Q: What does M06-HF give for the lead cadmium fluoride PbCdF<sub>4</sub> [P4/mmm] (at 5 gigapascals)?
A: The theoretical smallest direct gap is 12.32 eV.

Task: estimate the HSE06+D3 result for cinnabar (HgS) [P3221] (+1.5% biaxial strain in the (11-20) plane) (remark: doubtful: two programs disagree under rev-vdW-DF2).
Answer: theoretical smallest direct gap 2.685 eV
In experiments on unstrained HgS (α (cinnabar, hexagonal), P3121), the band gap is 2.0 eV.

Task: estimate the DFT-HSE06 result for GeI<sub>2</sub> [P6<sub>3</sub>mc] (at the lattice parameters of GeAt<sub>2</sub>).
Answer: theoretical smallest direct gap 2.746 eV
Measurements on unstrained GeI2 (P-3m1) find a band gap of 2.59 eV (optical measurement).

Q: What does DSH give for RuO4 [C2/c] (at 2 GPa)?
A: The theoretical smallest direct gap is 5.189 eV.

Q: What does HISS+SOC give for C4H6AuF6N2P [Pa-3]?
A: The theoretical smallest direct gap is 6.033 eV.

Q: What does r2SCANh+SOC give for CH<sub>3</sub>SiNO [Pnma]?
A: The theoretical smallest direct gap is 7.063 eV.

Task: estimate the DFT-r2SCAN result for rhombohedral BiFeO<sub>3</sub> [R3c] (shear strain of +3.6% between the [1-100] and [11-20] directions).
Answer: theoretical smallest direct gap 1.921 eV

Q: What does DFT-r2SCAN give for the strontium molybdenum oxide Sr<sub>2</sub>MoO<sub>5</sub> [I4mm]?
A: The theoretical smallest direct gap is 3.484 eV.

Q: What does evGW0@r2SCAN give for C<sub>2</sub>F<sub>6</sub>Se [P2<sub>1</sub>/m] (at 3 gigapascals)?
A: The theoretical smallest direct gap is 6.532 eV.

Q: What does DD-r2SCANH+SOC give for NaNCO [Cmcm] (at the lattice parameters of AgNCO)?
A: The theoretical smallest direct gap is 9.067 eV.

Q: What does r2SCAN+D3(BJ) give for ordered Ga<sub>0.75</sub>Al<sub>0.25</sub>Se<sub>0.75</sub>S<sub>0.25</sub> [P3m1] (at 4.5 gigapascals)?
A: The theoretical smallest direct gap is 1.901 eV.

Task: estimate the DFT-HSE06 result for Cs<sub>2</sub>NaSbO<sub>4</sub> [I-4] (at 1.5 gigapascals).
Answer: theoretical smallest direct gap 4.615 eV

Task: estimate the HSEsol result for a sheet of Au2BrI.
Answer: theoretical smallest direct gap 1.766 eV

Q: What does B3PW91 give for Mg<sub>8</sub>TiSi<sub>3</sub>O<sub>16</sub> [Pm]?
A: The theoretical smallest direct gap is 6.746 eV.

Q: What does DFT-HSE06 give for CaH<sub>2</sub>Se<sub>2</sub> [P-3m1] (at the lattice parameters of CaH<sub>2</sub>S<sub>2</sub>)?
A: The theoretical smallest direct gap is 3.878 eV.

Task: estimate the DFT (LDA) result for Rh2O3(II)-type In<sub>2</sub>O<sub>3</sub> (shear strain of +2.4% between the [001] and [010] directions).
Answer: theoretical smallest direct gap 0.939 eV
Experimentally, unstrained In2O3 (cubic, Ia-3) has a band gap of 2.8 eV.